Computed values

Crystal; Symmetry; System; Method; Remark; V/N [Å3/atom]; measured
ordered Ga0.75Al0.25N; Pm, monoclinic; pressurized to 5 GPa; GFN1-xTB (tight binding); -; 12; -
Ti3Ta3Al2C4; P3m1; +0.5% biaxial strain in the (10-10) plane; DFT (PBEsol); -; 13; -
PbAl2HfO6; P4/mmm, tetragonal; -; MACE-MPA-0+D3(BJ) (machine-learned potential); -; 10; -
HfTiVN3; P3m1; -1.6% biaxial strain in the (10-10) plane; AM05; -; 10; -
HfW3Si3Ge; Pm, monoclinic; -; DFT (PBE); -; 15; -
rocksalt titanium(III) nitride; -; uniaxial [001] strain of +1%; GFN1-xTB (tight binding); -; 9; unstrained TiN (Fm-3m): volume = 9.49 Å³/atom (diffraction)
AuIn; Fm-3m; -; PBE+D3; -; 23; -
Fe3Co2; I4/mmm, tetragonal; ε_biax = +1.5% in the (001) plane; PET-OMat-S (machine-learned potential); -; 12; -
La2RuGaO6; I4/m, tetragonal; -; r2SCAN meta-GGA; -; 12; -
Sr2RuHfO6; P4/mmm; -; MACE-MPA-0 (machine-learned potential); -; 13; -
Si3CGe2; P3m1, trigonal; -; LAK; -; 18; -
In2NP; R3m, rhombohedral; -; DFT (PBE); -; 21; -
PdAu7; Cmmm; -; PET-OMAD-S (machine-learned potential); -; 17; -
3C-carborundum; F-43m, cubic; -; DFT (PBEsol); -; 10; volume = 10.35 Å³/atom (diffraction)
Sn2Pt2S7Se; P3m1; -; rev-vdW-DF2; -; 21; -
PtTe; P63/mmc, hexagonal; pressurized to 1 GPa; DFT (PBEsol); -; 21; PtTe (P63/mmc) at ambient pressure: volume = 19.93 Å³/atom (diffraction)
Pb3Zr2TiO9; Amm2; -3% biaxial strain in the (100) plane; DFT (PBE); -; 14; -
boron nitride (BN); P63/mmc, hexagonal; -; GFN1-xTB (tight binding); -; 9; volume = 9.04 Å³/atom (diffraction)
NaCl-type tin(II) selenide; -; -; r2SCAN meta-GGA; -; 27; volume = 27.27 Å³/atom (diffraction)
CaNb2Se6; P42/mnm, tetragonal; -; DFT (PBE); -; 27; -
CuPt-ordered In0.5Al0.5P; R3m, rhombohedral; -; DFT (PBEsol); -; 23; -
Cd6ZnSTe6; Cm; -; DFT (PBEsol); -; 32; -
zinc-blende ZnS; F-43m; -0.5% uniaxial strain along [110]; DFT (PBE); -; 20; unstrained ZnS (F-43m): volume = 20.51 Å³/atom (diffraction)
TiMoN2; P-6m2; at 6 GPa; DFT (PBEsol); -; 10; -
ZrTiSi2; Pmmn; -; DFT-LDA; -; 16; -
Al4NSb3; Cmmm, orthorhombic; -; DFT (PBEsol); doubtful: it relaxed to a cell whose proportions differ from the given one's by over 8%; 19; -
ScLuO3; P3m1, trigonal; -; DFT (PBE); -; 12; -
SnZrS4; P-3m1, trigonal; -; SevenNet-l3i5+D3(BJ) (machine-learned potential); -; 22; -
Pb2SiSe4; P21/c; +1% uniaxial strain along [001]; MACE-MPA-0 (machine-learned potential); -; 31; unstrained Pb2SiSe4 (P21/c): volume = 27.97 Å³/atom (diffraction)
MnP-type zirconium monotelluride; Pnma, orthorhombic; -; MACE-MPA-0 (machine-learned potential); -; 25; volume = 24.20 Å³/atom (293 K, diffraction)
CaZnF4; I41/amd, tetragonal; -; DFT (PBE); -; 12; CaZnF4 (I41/a): volume = 13.00 Å³/atom (diffraction)
NbWB2; Amm2, orthorhombic; -; DFT-LDA; -; 11; -